Computed values

Crystal & Symmetry & Case & Theory & Remark & Result & experiment \\
\hline
LiFeO3 & P1 & Mn substituting for Fe (site 2 of 2), 1 in 6 & r²SCAN & not the ground state & cell length a 4.766 Å; b-axis lattice constant 4.825 Å; c-axis lattice parameter 5.125 Å; mean distance between the dopant and its 6 nearest neighbours 1.853 Å; volume change per atom 0.946 % & - \\
LiTlSe$_2$ & I$\bar{4}$2d & indium incorporated on the thallium sublattice ($\mathrm{In_{Tl}}$), 1 out of 8 & r²SCAN & - & cell length a 6.017 Å; c-axis lattice parameter 12.01 Å; mean distance between the dopant and its 4 nearest neighbours 2.600 Å; volume change per atom -0.485 % & - \\
Ba$_3$In$_2$As$_4$ & C2/m & cadmium incorporated on the indium sublattice ($\mathrm{Cd_{In}}$), 1 out of 6 & r²SCAN & - & cell length a 15.06 Å; b-axis lattice constant 4.435 Å; c-axis lattice parameter 10.18 Å; mean distance between the dopant and its 4 nearest neighbours 2.798 Å; volume change per atom -1.417 % & - \\
Rb$_2$K$_4$SbBi & Amm2 & - & HSE06 & - & cell length a 10.84 Å; b-axis lattice constant 6.333 Å; c-axis lattice parameter 10.96 Å; ρ$_{calc}$ 2.903 g/cc; average nearest-neighbor distance 3.596 Å; average distance from Sb to its 11 nearest neighbors 3.870 Å & - \\
NbRuGe & P$\bar{6}$m2 & - & r²SCAN & - & cell length a 4.269 Å; c-axis lattice parameter 2.918 Å; ρ$_{calc}$ 9.612 g/cc; average nearest-neighbor distance 2.598 Å; shortest interatomic distance 2.465 Å & - \\
Cu3Nb2O8 & P-1 & F substituting for O (site 4 of 4), 1 in 16 & r²SCAN & not the ground state & cell length a 5.239 Å; b-axis lattice constant 5.483 Å; c-axis lattice parameter 6.003 Å; mean distance between the dopant and its 3 nearest neighbours 2.222 Å; volume change per atom 0.900 % & - \\
In3GaSe4 & R3m & - & rVV10 & - & cell length a 4.045 Å; c-axis lattice parameter 49.67 Å & - \\
Cu3Au-type Ni$_3$Sn & - & - & r²SCAN & - & cell length a 3.691 Å & a = 3.735 Å (diffraction) \\
Sn$_3$Ge$_5$Se$_5$Te$_3$ & Cm & - & r2SCAN+rVV10 & - & cell length a 9.321 Å; b-axis lattice constant 8.081 Å; c-axis lattice parameter 12.31 Å & - \\
LaRu$_2$GeSi & I4mm & - & r²SCAN & - & cell length a 4.264 Å; c-axis lattice parameter 10.08 Å & - \\
In$_6$Se$_7$S & R3m & pair in the far arrangement & r2SCAN+D3(BJ) & - & cell length a 7.943 Å; c-axis lattice parameter 38.20 Å; minimum distance between the two sulfur atoms 6.471 Å & - \\
Ga$_4$Al$_2$P$_3$Sb$_3$ & P3m1 & lead incorporated on the gallium sublattice ($\mathrm{Pb_{Ga}}$) (site 2 of 4), 1 out of 12 & r²SCAN & - & cell length a 4.141 Å; c-axis lattice parameter 20.30 Å; mean distance between the dopant and its 4 nearest neighbours 2.792 Å; volume change per atom 2.318 % & - \\
Ba$_2$HfO$_4$ & I4/mmm & - & PBEsol & - & cell length a 4.150 Å; c-axis lattice parameter 13.40 Å; ρ$_{calc}$ 7.441 g/cc; average nearest-neighbor distance 2.239 Å; shortest interatomic distance 2.075 Å & - \\
TaVCrC$_2$ & R3m & - & r²SCAN & - & cell length a 2.993 Å; c-axis lattice parameter 20.60 Å & - \\
Ru$_2$IrCo & P$\bar{6}$m2 & - & r²SCAN & - & cell length a 2.683 Å; c-axis lattice parameter 16.83 Å; ρ$_{calc}$ 14.35 g/cc; average nearest-neighbor distance 2.596 Å; shortest interatomic distance 2.548 Å & - \\
Zn$_2$SnGeO$_6$ & R3 & aluminum incorporated on the zinc sublattice ($\mathrm{Al_{Zn}}$) (site 2 of 2), 1 out of 8 & r²SCAN & - & cell length a 5.139 Å; c-axis lattice parameter 13.75 Å; mean distance between the dopant and its 3 nearest neighbours 1.879 Å; volume change per atom 0.731 % & - \\